Simulation summary

With DFT (PBE), we obtain for Pb7SnS4Se4 (Cmmm) (-0.5% biaxial strain in the (100) plane) a volume of 28.2 Å³/atom. Calculations on ordered Mg0.25Cd0.5Zn0.25O (Pm) ([001] axis strained uniaxially by +3%) with MACE-MPA-0 (machine-learned potential) yield a volume of 14.4 Å³/atom. Calculations on ordered Ta0.5Nb0.5B (Amm2) ([100] axis strained uniaxially by +3%) with DFT (PBE) yield a volume of 11.7 Å³/atom. With DFT (PBE), we obtain for PtPd2NiSi4 (Pm) a volume of 14.5 Å³/atom. Calculations on Nb4Pd3P8 (P-4m2) (under 12 GPa) with DFT (PBE) yield a volume of 14.4 Å³/atom. Calculations on LaPb3 (Pm-3m) with DFT (PBE) yield a volume of 30.7 Å³/atom. When it is measured, the volume is 29.52 Å³/atom (diffraction). With DFT (PBEsol), we obtain for LiBiCl6 (R-3) ([0001] axis strained uniaxially by -1%) a volume of 24.3 Å³/atom. Calculations on Na2Bi2Fe2O7 (P-3m1) with PBE+U yield a volume of 19.0 Å³/atom. Calculations on AgNa7O4 (R-3m) with MACE-MPA-0 (machine-learned potential) yield a volume of 20.9 Å³/atom. With EAM (force field), we obtain for TiTa3Co8 (P-4m2) (biaxial ε_∥ = -3%, (001) plane) a volume of 12.7 Å³/atom. With DFT-LDA, we obtain for HfTaN2 (P-6m2) a volume of 10.7 Å³/atom. With DFT (PBE), we obtain for GaTaO4 (Cmc21) (biaxial ε_∥ = +1%, (010) plane) a volume of 13.1 Å³/atom. With SevenNet-l3i5+D3(BJ) (machine-learned potential), we obtain for cubic SrZrO3 a volume of 14.6 Å³/atom. When SrZrO3 (Pnma) is measured, the volume is 13.79 Å³/atom (diffraction). With DFT (PBE), we obtain for layered perovskite K2NiF4 a volume of 15.6 Å³/atom. Experiment gives K2NiF4 (I4/mmm) a volume of 14.99 Å³/atom (diffraction). With DFT (PBEsol), we obtain for ordered PbZr0.5Ti0.5O3 (R3m) a volume of 13.3 Å³/atom. With r2SCAN meta-GGA, we obtain for SrHfS3 (P4mm) a volume of 24.6 Å³/atom.